Compound & Symmetry & Case & measured & Functional & Remark & Result \\
\hline
chalcopyrite CdSnAs2 & I-42d & +1.6% biaxial strain in the (110) plane, other dimensions held & - & MACE-MPA-0+D3(BJ) (machine-learned potential) & - & lowest optical phonon at the zone centre (negative if imaginary) 29.74 cm⁻¹ \\
Ba$_2$SrCaSe$_4$ & Cmmm & - & - & DFT (PBEsol) & - & longitudinal speed of sound in a polycrystal 4.069 km/s; transverse speed of sound in a polycrystal 2.339 km/s; elastic Debye temperature 244.5 K \\
Ge$_3$Si & P3m1 & (0001) biaxial strain, ε = +1% & - & GW (G₀W₀@HSE06) & - & calculated band gap 0.79 eV \\
AgCuHgSnS$_4$ & I$\bar{4}$ & (100) biaxial strain, ε = +1% & - & DFT (PBEsol) & - & calculated band gap 0.00 eV \\
SrAu2P & I-4m2 & - & - & r2SCAN meta-GGA & - & resistivity from phonons at 300 K (in the basal plane) 166.3 μΩ cm; resistivity from phonons at 300 K (along c) 114.9 μΩ cm; electron-phonon coupling constant λ 1.457; electrons' mean free path at 300 K 2.122 nm \\
Ga2AlN2As & Cm & - & - & HSE06 hybrid DFT & doubtful & calculated smallest direct gap 0.332 eV \\
FeCuN & P4/nmm & at a pressure of 8 GPa & - & HSE06 hybrid DFT & - & calculated band gap 0.00 eV \\
RbAuICl & R3m & - & - & DFT (PBEsol) & - & hole mass (harmonic mean over directions) 1.537 m_e; elastic constant C11 8.18 GPa; elastic constant C12 6.64 GPa; elastic constant C13 6.82 GPa; elastic constant C33 14.48 GPa \\
NiSiO$_3$ (nickel metasilicate) & R$\bar{3}$ & - & - & HSEsol & - & lowest optical phonon at the zone centre (negative if imaginary) 213.8 cm⁻¹ \\
PtCu3 & Pm-3m & - & - & MEAM (force field) & without LO-TO splitting & highest zone-center phonon 201 cm⁻¹ \\
La$_6$Cu$_2$SiGeSe$_{14}$ & P3 & - & - & DFT-LDA & - & calculated band gap 1.40 eV \\
Ag$_5$Pt & Pmmm & - & - & DFT-LDA & - & density of states within about 0.4 eV of the Fermi level 0.330 states/eV per atom \\
Hf$_2$NbAu & P4/mmm & - & - & DFT (PBEsol) & - & formation energy -0.30 eV per atom \\
antiperovskite Mg$_3$NSb & - & at a pressure of 5 GPa & Mg3NSb (Pm-3m): smallest direct gap 1.3 eV (film, 295 K, optical absorption onset) & HSE06 hybrid DFT & - & calculated smallest direct gap 1.577 eV \\
Ti$_2$GaGe$_3$ & Amm2 & (001) biaxial strain, ε = +2.4% & - & r2SCAN meta-GGA & without LO-TO splitting & highest zone-center phonon 273 cm⁻¹ \\
MgSO$_4$ (magnesium sulfate) & I$\bar{4}$ & [001] axis strained uniaxially by +0.5% & - & r2SCAN meta-GGA & - & lowest optical phonon at the zone centre (negative if imaginary) 89.22 cm⁻¹ \\